Relaxed structures from a DFT study of Pt on As's site in As2Se3 (C2/m)

They can include metastable forms and reference structures, such as a clean host or a free molecule. Learned potentials proposed many of the starting structures, and made any amorphous part.

A periodic cell (19 As, 1 Pt and 30 Se atoms, charge -3), relaxed in HSE06:
50
Lattice="-0.8078 0 9.4708 6.8407 -9.333 0.0162 6.8407 9.333 0.0162" pbc="T T T"
Se 11.896 0 0.189
Se 5.004 -5.695 0.275
Se 5.005 5.698 0.275
As 2.816 -1.899 1.223
As 2.814 1.898 1.226
As 9.69 -3.535 1.412
As 9.687 3.535 1.409
As 9.741 0.002 1.741
Se 7.361 -7.533 2.797
Se 7.149 -0.002 2.797
Se 7.359 7.535 2.798
Se 7.04 -3.793 2.865
Se 7.036 3.792 2.858
Se 10.505 -1.822 3.126
Se 10.502 1.825 3.129
Se 3.645 -3.751 3.234
Se 3.845 -0.002 3.154
Se 3.649 3.748 3.24
As 1.655 0 4.075
As 8.29 -5.643 4.157
As 8.287 5.643 4.152
As 7.523 -1.901 4.335
As 7.511 1.901 4.33
As 5.09 -1.941 5.123
As 5.079 1.94 5.118
As 4.647 -5.628 5.329
As 4.645 5.63 5.329
As 11.238 -0.002 5.409
Se 9.27 -3.769 6.259
Se 9.272 3.769 6.261
Se 2.368 -1.799 6.464
Se 9.072 0.001 6.457
Se 2.364 1.798 6.466
Se 5.601 -7.54 6.605
Se 5.768 -3.815 6.612
Se 5.763 3.813 6.607
Se 5.603 7.542 6.608
Se 5.535 -0.002 6.686
Pt 3.347 -0.001 7.911
As 3.178 -3.642 7.967
As 3.178 3.639 7.97
As 10.088 -1.832 8.263
As 10.087 1.831 8.267
Se 7.889 -5.704 9.245
Se 1.222 0 9.197
Se 7.89 5.701 9.242
Se 7.866 -1.958 9.289
Se 7.862 1.954 9.285
Se 4.229 -1.778 9.475
Se 4.229 1.778 9.473

A periodic cell (19 As, 1 Pt and 30 Se atoms, charge +1), relaxed in DD-RSH-CAM:
50
Lattice="-0.8078 0 9.4708 6.8407 -9.333 0.0162 6.8407 9.333 0.0162" pbc="T T T"
Se 4.988 -1.734 0.178
Se 4.99 1.735 0.177
Se 5.029 -5.565 0.322
Se 11.873 0.001 0.335
Se 5.032 5.565 0.317
As 9.568 -3.715 1.302
As 2.737 -1.853 1.326
As 2.738 1.854 1.326
As 9.564 3.718 1.305
As 9.601 0.003 1.371
Se 7.097 -7.461 2.712
Se 7.069 -3.748 2.725
Se 7.088 -0.002 2.734
Se 7.063 3.744 2.722
Se 7.094 7.461 2.71
Se 3.436 -0.003 3.234
Se 3.468 -3.734 3.304
Se 10.279 -1.877 3.268
Se 10.275 1.876 3.265
Se 3.473 3.728 3.314
As 8.044 -5.621 4.102
As 8.028 -1.883 4.079
As 1.185 -0.001 4.054
As 8.024 1.88 4.076
As 8.041 5.619 4.096
As 4.775 -1.952 5.272
As 4.771 1.951 5.266
As 4.788 -5.623 5.396
As 11.639 0 5.442
As 4.782 5.622 5.39
Se 9.413 -3.725 6.352
Se 2.612 -1.781 6.366
Se 9.433 0 6.398
Se 2.61 1.777 6.365
Se 9.416 3.726 6.353
Se 5.774 -3.73 6.698
Se 5.771 3.727 6.69
Se 5.765 -7.473 6.774
Se 5.502 -0.004 6.761
Se 5.764 7.472 6.771
Pt 3.365 0 8.004
As 3.372 -3.774 8.176
As 10.214 -1.858 8.183
As 10.213 1.857 8.184
As 3.373 3.771 8.173
Se 7.913 -5.607 9.208
Se 7.915 -1.873 9.245
Se 1.174 0 9.209
Se 7.914 1.866 9.244
Se 7.912 5.603 9.205

A periodic cell (19 As, 1 Pt and 30 Se atoms, net moment 1 μB), relaxed in DD-RSH-CAM with forces of up to 0.11 eV/Å left:
50
Lattice="-0.8078 0 9.4708 6.8407 -9.333 0.0162 6.8407 9.333 0.0162" pbc="T T T"
Se 4.947 -1.722 0.186
Se 4.957 1.753 0.19
Se 5.002 -5.569 0.338
Se 11.839 0.018 0.328
Se 5.009 5.59 0.316
As 9.557 -3.728 1.318
As 2.679 -1.806 1.316
As 9.553 0.021 1.349
As 2.686 1.828 1.309
As 9.55 3.763 1.327
Se 7.08 0.01 2.749
Se 7.052 3.767 2.745
Se 7.085 7.478 2.744
Se 7.099 -7.446 2.758
Se 7.072 -3.749 2.752
Se 3.432 0.007 3.235
Se 10.26 1.887 3.243
Se 3.452 -3.737 3.259
Se 10.271 -1.853 3.251
Se 3.477 3.752 3.297
As 8.07 -5.595 4.136
As 8.032 -1.868 4.098
As 1.192 0.009 4.087
As 8.02 1.891 4.094
As 8.051 5.618 4.114
As 4.865 -1.905 5.305
As 4.836 1.936 5.277
As 4.781 -5.601 5.401
As 11.603 0.017 5.437
As 4.756 5.632 5.373
Se 9.391 -3.72 6.333
Se 9.405 3.755 6.331
Se 2.674 -1.755 6.376
Se 9.385 0.018 6.367
Se 2.658 1.771 6.363
Se 5.792 -3.729 6.726
Se 5.7 0.006 6.658
Se 5.775 3.754 6.691
Se 5.746 -7.464 6.768
Se 5.738 7.493 6.755
Pt 3.369 0.02 8.014
As 3.361 -3.718 8.191
As 10.172 -1.847 8.188
As 10.163 1.879 8.192
As 3.363 3.738 8.177
Se 7.897 -5.613 9.199
Se 7.879 -1.872 9.242
Se 7.871 1.882 9.234
Se 7.893 5.645 9.193
Se 1.008 0.02 9.291

A periodic cell (19 As, 1 Pt and 30 Se atoms, charge -1), relaxed in DD-RSH-CAM:
50
Lattice="-0.8078 0 9.4708 6.8407 -9.333 0.0162 6.8407 9.333 0.0162" pbc="T T T"
Se 4.979 -1.741 0.083
Se 4.997 1.775 0.107
Se 11.86 0.033 0.248
Se 5.019 5.56 0.259
Se 4.971 -5.687 0.386
As 2.71 1.853 1.194
As 9.511 3.759 1.243
As 2.751 -1.851 1.345
As 9.672 -3.518 1.438
As 9.6 -0.076 1.55
Se 7.208 7.506 2.683
Se 7.166 -7.445 2.807
Se 7.048 3.744 2.822
Se 7.096 -3.773 2.933
Se 7.151 -0.038 2.85
Se 10.537 -1.853 3.038
Se 3.518 -3.74 3.138
Se 3.566 -0.048 3.145
Se 10.273 1.843 3.34
Se 3.547 3.703 3.433
As 1.357 -0.011 4.05
As 8.17 5.645 4.079
As 8.047 1.93 4.187
As 8.091 -5.631 4.259
As 7.728 -1.865 4.422
As 4.731 2.099 5.133
As 5.303 -1.91 5.243
As 4.743 -5.586 5.353
As 11.427 0.052 5.397
As 4.634 5.681 5.381
Se 9.34 3.794 6.229
Se 2.632 1.739 6.266
Se 9.269 -3.723 6.35
Se 9.242 -0.013 6.424
Se 2.431 -1.82 6.525
Se 5.725 3.826 6.597
Se 5.684 -7.466 6.67
Se 5.795 -3.798 6.748
Se 5.596 -0.076 6.788
Se 5.612 7.537 6.76
Pt 3.377 -0.003 7.94
As 3.234 -3.601 8.01
As 10.148 -1.766 8.151
As 3.288 3.787 8.192
As 10.129 1.909 8.319
Se 7.864 -5.702 9.15
Se 1.175 0.028 9.151
Se 7.84 1.892 9.226
Se 7.849 5.588 9.218
Se 7.862 -1.883 9.359

A periodic cell (19 As, 1 Pt and 30 Se atoms, charge -2, net moment 1 μB), relaxed in DD-RSH-CAM with forces of up to 0.14 eV/Å left:
50
Lattice="-0.8078 0 9.4708 6.8407 -9.333 0.0162 6.8407 9.333 0.0162" pbc="T T T"
Se 4.952 -5.557 0.251
Se 11.862 0.046 0.318
Se 5.116 1.885 0.28
Se 5.065 5.609 0.323
As 2.83 1.886 1.226
As 2.809 -1.838 1.3
As 9.393 3.724 1.302
As 9.693 -3.55 1.451
As 9.634 -0.129 1.541
Se 7.04 -0.123 2.709
Se 7.042 3.58 2.652
Se 7.203 -7.436 2.818
Se 7.04 -3.844 2.783
Se 7.302 7.577 2.908
Se 10.456 -1.872 3.073
Se 3.702 0.006 3.191
Se 3.635 -3.721 3.279
Se 10.232 1.786 3.287
Se 3.563 3.742 3.381
As 7.926 1.862 4.012
As 1.485 0.063 4.143
As 8.121 -5.625 4.186
As 7.384 -1.935 4.289
As 8.387 5.874 4.416
As 4.944 -1.921 5.091
As 4.854 1.982 5.204
As 4.713 -5.65 5.308
As 4.712 5.632 5.407
As 11.459 0 5.451
Se 9.334 3.676 6.229
Se 2.176 -1.926 6.311
Se 2.725 1.767 6.324
Se 9.365 -3.74 6.407
Se 9.262 -0.031 6.455
Se 5.667 -3.771 6.641
Se 5.836 3.803 6.619
Se 5.697 -7.513 6.693
Se 5.559 -0.046 6.679
Se 5.65 7.532 6.789
Pt 3.428 -0.03 7.919
As 3.221 -3.744 8.012
As 10.142 -1.818 8.145
As 10.14 1.888 8.296
As 3.427 3.774 8.255
Se 7.972 -5.734 9.135
Se 1.272 -0.012 9.171
Se 7.843 1.943 9.226
Se 7.875 -1.928 9.299
Se 7.815 5.625 9.283
Se 4.192 -1.809 9.48

A periodic cell (19 As, 1 Pt and 30 Se atoms, charge -3), relaxed in DD-RSH-CAM:
50
Lattice="-0.8078 0 9.4708 6.8407 -9.333 0.0162 6.8407 9.333 0.0162" pbc="T T T"
Se 5.015 1.621 0.062
Se 5 -5.642 0.345
Se 4.913 -2.011 0.316
Se 4.917 5.526 0.317
Se 11.754 -0.033 0.394
As 2.781 1.589 1.119
As 9.479 -3.861 1.319
As 2.582 -1.83 1.253
As 9.411 -0.057 1.259
As 9.407 3.736 1.561
Se 6.958 -0.062 2.595
Se 7.089 3.652 2.621
Se 6.987 -3.82 2.72
Se 7.15 -7.44 2.805
Se 7.136 7.487 3.022
Se 10.099 -1.896 3.095
Se 3.53 -0.031 3.111
Se 3.468 3.831 3.075
Se 10.18 1.769 3.221
Se 3.525 -3.763 3.301
As 7.85 -1.918 3.966
As 7.894 1.833 3.951
As 1.332 0.068 4.109
As 8.179 -5.674 4.19
As 8.329 5.845 4.502
As 4.887 2.194 5.148
As 4.758 5.82 5.344
As 4.762 -5.614 5.42
As 11.744 0.026 5.484
As 4.809 -1.787 6.034
Se 2.671 1.95 6.04
Se 2.383 -1.93 6.225
Se 9.388 -3.673 6.31
Se 9.502 -0.036 6.284
Se 9.376 3.611 6.296
Se 6.129 0.728 6.545
Se 5.813 3.991 6.536
Se 5.827 -7.464 6.773
Se 5.806 7.502 6.812
Se 5.722 -3.951 6.925
Pt 4.643 -0.409 8.028
As 3.329 3.636 8.079
As 10.083 -1.865 8.187
As 3.269 -3.897 8.343
As 10.132 1.857 8.282
Se 7.91 -5.746 9.038
Se 7.804 -1.832 9.065
Se 0.907 -0.121 9.25
Se 7.849 1.919 9.212
Se 7.77 5.516 9.298

A periodic cell (19 As, 1 Pt and 30 Se atoms, net moment 1 μB), relaxed in DD-RSH-CAM with forces of up to 0.13 eV/Å left:
50
Lattice="-0.8078 0 9.4708 6.8407 -9.333 0.0162 6.8407 9.333 0.0162" pbc="T T T"
Se 4.951 1.765 0.136
Se 5.05 -5.617 0.341
Se 4.979 5.537 0.284
Se 5.075 -1.894 0.354
Se 11.848 -0.027 0.353
As 9.496 -3.738 1.335
As 2.716 1.831 1.294
As 9.576 3.706 1.303
As 2.8 -1.876 1.357
As 9.569 -0.018 1.35
Se 7.082 -3.742 2.731
Se 7.054 0.026 2.707
Se 7.073 3.756 2.707
Se 7.116 7.451 2.749
Se 7.124 -7.488 2.82
Se 10.246 -1.861 3.209
Se 3.497 -0.014 3.222
Se 3.509 3.776 3.244
Se 3.471 -3.746 3.344
Se 10.259 1.855 3.269
As 7.989 -1.885 4.044
As 1.26 -0.019 4.106
As 8.002 1.878 4.059
As 8.037 5.61 4.114
As 8.155 -5.681 4.202
As 4.717 1.972 5.209
As 4.786 -1.911 5.305
As 4.799 -5.595 5.391
As 4.771 5.639 5.392
As 11.659 0.008 5.451
Se 2.507 1.905 6.135
Se 9.384 -3.679 6.307
Se 2.631 -1.792 6.404
Se 9.443 0.01 6.377
Se 9.452 3.727 6.375
Se 5.815 -3.715 6.693
Se 5.481 0.058 6.746
Se 5.714 3.741 6.683
Se 5.791 -7.472 6.764
Se 5.758 7.471 6.789
Pt 3.372 -0.005 8.007
As 10.176 -1.848 8.194
As 10.21 1.873 8.167
As 3.309 3.774 8.163
As 3.449 -3.744 8.253
Se 7.847 -5.629 9.216
Se 7.875 -1.852 9.222
Se 1.2 -0.031 9.221
Se 7.914 1.905 9.206
Se 7.964 5.603 9.21

A periodic cell (19 As, 1 Pt and 30 Se atoms, charge -3), relaxed in DD-RSH-CAM:
50
Lattice="-0.8078 0 9.4708 6.8407 -9.333 0.0162 6.8407 9.333 0.0162" pbc="T T T"
Se 11.903 0.001 0.191
Se 5.006 -5.676 0.269
Se 5.009 5.677 0.27
As 2.808 -1.898 1.245
As 2.806 1.897 1.248
As 9.666 -3.559 1.398
As 9.661 3.563 1.398
As 9.738 0.001 1.733
Se 7.359 -7.533 2.818
Se 7.152 -0.002 2.797
Se 7.358 7.536 2.819
Se 7.046 -3.792 2.866
Se 7.04 3.789 2.858
Se 10.53 -1.834 3.12
Se 10.527 1.836 3.12
Se 3.655 -3.759 3.225
Se 3.858 -0.002 3.152
Se 3.659 3.757 3.229
As 1.676 0.001 4.122
As 8.298 -5.646 4.166
As 8.295 5.646 4.159
As 7.541 -1.899 4.344
As 7.531 1.899 4.339
As 5.084 -1.935 5.115
As 5.073 1.933 5.109
As 4.627 -5.63 5.316
As 4.627 5.63 5.314
As 11.226 0 5.365
Se 9.258 -3.761 6.269
Se 9.258 3.763 6.27
Se 2.35 -1.805 6.453
Se 9.068 -0.002 6.467
Se 2.347 1.803 6.456
Se 5.589 -7.541 6.594
Se 5.761 -3.809 6.618
Se 5.757 3.806 6.612
Se 5.587 7.544 6.595
Se 5.546 -0.002 6.685
Pt 3.343 -0.001 7.899
As 3.212 -3.662 7.991
As 3.213 3.659 7.992
As 10.089 -1.835 8.25
As 10.089 1.834 8.25
Se 7.886 -5.697 9.247
Se 1.213 -0.001 9.202
Se 7.885 5.694 9.245
Se 7.852 -1.948 9.29
Se 7.852 1.945 9.288
Se 4.236 -1.777 9.472
Se 4.236 1.777 9.469

A periodic cell (20 As and 30 Se atoms), relaxed in HSE06 with forces of up to 0.19 eV/Å left:
50
Lattice="-0.8078 0 9.4708 6.8407 -9.333 0.0162 6.8407 9.333 0.0162" pbc="T T T"
Se 5.105 1.806 0.204
Se 5.008 -1.895 0.298
Se 5.027 5.604 0.309
Se 4.938 -5.587 0.373
Se 11.798 0.042 0.425
As 9.587 -3.651 1.247
As 2.784 1.783 1.194
As 2.701 -1.782 1.305
As 9.528 0.11 1.409
As 9.507 3.823 1.373
Se 7.181 -7.427 2.822
Se 7.143 -3.82 2.826
Se 7.027 -0.031 2.785
Se 7.028 3.741 2.808
Se 7.112 7.479 2.8
Se 3.428 -3.801 3.208
Se 10.253 -1.85 3.209
Se 3.497 -0.041 3.214
Se 10.203 1.837 3.22
Se 3.566 3.78 3.427
As 8.048 -1.885 4.099
As 1.283 0.001 4.096
As 7.979 1.858 4.11
As 8.072 5.604 4.131
As 8.101 -5.626 4.224
As 4.621 2.224 5.091
As 4.806 5.757 5.421
As 4.842 -5.643 5.49
As 4.917 -1.934 5.498
As 11.691 0.039 5.526
Se 2.657 -1.942 6.262
Se 2.605 1.877 6.293
Se 9.435 3.683 6.323
Se 9.434 -3.682 6.383
Se 9.451 -0.013 6.368
Se 5.779 3.847 6.59
Se 5.795 -7.471 6.866
Se 5.792 -3.837 6.855
Se 5.782 -0.122 6.869
Se 5.798 7.545 6.864
As 3.601 -0.01 8.077
As 3.376 3.788 8.116
As 3.306 -3.703 8.181
As 10.172 -1.792 8.216
As 10.123 1.908 8.288
Se 7.966 -5.647 9.159
Se 7.875 -1.936 9.232
Se 7.833 1.869 9.225
Se 7.863 5.633 9.202
Se 1.008 0.035 9.283
